DFT results

crystal	symmetry	functional	remark	result	experiment
Co₂TiGa	Fm3̄m	r2SCAN	-	largest atom-resolved magnetic moment 1.17 Bohr magnetons; magnetization 0.00 T; abs(P(EF)) 0.0 %; energy advantage of parallel spin alignment over the best alternative arrangement -40.9 meV per magnetic atom	saturation moment per atom = 0.2 μB (L2_1)
LiMnF₃	P2₁	r2SCAN	-	largest atom-resolved magnetic moment 4.18 Bohr magnetons; magnetization 0.50 T; energy advantage of parallel spin alignment over the best alternative arrangement -15 meV per magnetic atom	-
Ca₂MnFeSn₂	P4/nmm	r2SCAN	-	largest atom-resolved magnetic moment 4.15 Bohr magnetons; magnetization 0.00 T; abs(P(EF)) 0.0 %; energy advantage of parallel spin alignment over the best alternative arrangement -186 meV per magnetic atom	-
VCl2F2	I4/mmm	r2SCAN+rVV10	-	largest atom-resolved magnetic moment 0.89 Bohr magnetons; magnetization 0.00 T; energy advantage of parallel spin alignment over the best alternative arrangement -39 meV per magnetic atom	-
K5Ni2O6	Immm	r2SCAN	-	largest atom-resolved magnetic moment 0.81 Bohr magnetons; magnetization 0.15 T; energy advantage of parallel spin alignment over the best alternative arrangement 2 meV per magnetic atom	-
Ca₃Os₂Tc₂O₁₂	P1	r2SCAN	-	largest atom-resolved magnetic moment 1.37 Bohr magnetons; magnetization 0.00 T	-
UNpMnB₆	Pbam	r2SCAN	-	largest atom-resolved magnetic moment 3.02 Bohr magnetons; magnetization 0.00 T; abs(P(EF)) 0.0 %; energy advantage of parallel spin alignment over the best alternative arrangement -24 meV per magnetic atom	-
BaCo₄TiO₇	F4̄3m	r2SCAN+U	-	largest atom-resolved magnetic moment 2.36 Bohr magnetons; magnetization 0.00 T; energy advantage of parallel spin alignment over the best alternative arrangement -92 meV per magnetic atom	-
AgNiCl₃	R3̄c	r2SCAN+rVV10	-	largest atom-resolved magnetic moment 1.54 Bohr magnetons; magnetization 0.00 T; energy advantage of parallel spin alignment over the best alternative arrangement -118 meV per magnetic atom	-
LiMnRuBr6	P-1	r2SCAN+U+rVV10	-	largest atom-resolved magnetic moment 4.50 Bohr magnetons; magnetization 0.00 T; energy advantage of parallel spin alignment over the best alternative arrangement -3 meV per magnetic atom	-
Ba₂NiUO₆	Fm3̄m	r2SCAN	the magnetic order is undecided	largest atom-resolved magnetic moment 1.62 Bohr magnetons; magnetization 0.00 T; energy advantage of parallel spin alignment over the best alternative arrangement -0.3 meV per magnetic atom	-
MnOF	Pna2₁	r2SCAN+U	-	largest atom-resolved magnetic moment 3.42 Bohr magnetons; magnetization 1.47 T; abs(P(EF)) 100 %; energy advantage of parallel spin alignment over the best alternative arrangement 14 meV per magnetic atom	-
La₃V₄O₁₂	Pmmm	PBE	-	largest atom-resolved magnetic moment 0.77 Bohr magnetons; magnetization 0.00 T; abs(P(EF)) 0.0 %; energy advantage of parallel spin alignment over the best alternative arrangement -53 meV per magnetic atom	-
Ba₂FeSbO₆	P3m1	r2SCAN	the magnetic order is undecided	largest atom-resolved magnetic moment 3.92 Bohr magnetons; magnetization 0.14 T; energy advantage of parallel spin alignment over the best alternative arrangement -186 meV per magnetic atom	-
SrMnBi2	I4/mmm	PBE	-	largest atom-resolved magnetic moment 3.91 Bohr magnetons; magnetization 0.00 T; abs(P(EF)) 0.0 %; energy advantage of parallel spin alignment over the best alternative arrangement -294 meV per magnetic atom	ordered moment = 3.75 μB (for Mn, at 10 K, by neutron diffraction, on a single crystal)
ThFe₈Al₄	I4/mmm	PBE	-	largest atom-resolved magnetic moment 2.29 Bohr magnetons; magnetization 1.00 T; abs(P(EF)) 32 %; energy advantage of parallel spin alignment over the best alternative arrangement 102 meV per magnetic atom	-